DFT results

Mg3HgZn2S6 (space group Cm, #8) / BLYP+D3(BJ) / calculated minimum direct band gap 2.110 eV
YTaN2O (space group Fmmm, #69) / mBEEF / calculated minimum direct band gap 1.337 eV; vs lab value: YTaN2O (alloy, Pnma): band gap = 2.1 eV (diffuse reflectance)
BS (space group Fmm2), on the lattice of BSe / HSEsol / calculated minimum direct band gap 3.607 eV / median of the energy distribution of optical transitions 7.686 eV
C4H10N4Se2 (space group P21/c, #14) / r2SCAN+D3(BJ)-ATM / calculated minimum direct band gap 2.866 eV
C34H26 (space group P-1, #2), under an applied pressure of 1.5 GPa / HSE06+D3(BJ) / calculated minimum direct band gap 2.522 eV
Mg2LuTaO6 (space group R3, #146) / HSE06 / calculated minimum direct band gap 6.244 eV
MgSbSe2I (space group C2/m, #12) / DD-r2SCANH / calculated minimum direct band gap 2.080 eV
BiNbO4 (space group Cmc21, #36), uniaxial strain ε = -2% along [010] / HSE06 / calculated minimum direct band gap 3.941 eV; vs lab value: unstrained BiNbO4 (P-1): band gap = 3.36 eV (powder, diffuse reflectance)
Ga2AlN3 (space group P3m1, #156), +1% equibiaxial strain in (0001) / GW (G0W0@HSE06) / calculated minimum direct band gap 4.317 eV; vs lab value: Ga2AlN3 (alloy, P63mc): band gap = 4.09 eV (film, photoluminescence peak)
C28H30O2S2 (space group P-1, #2) / MS0 / calculated minimum direct band gap 0.936 eV
InGa5Al2P2As6 (space group Fmm2, #42) / WC / calculated minimum direct band gap 0.822 eV
ordered Ge0.5Si0.5O2 (space group Cmmm, #65) / HSE12s / calculated minimum direct band gap 5.815 eV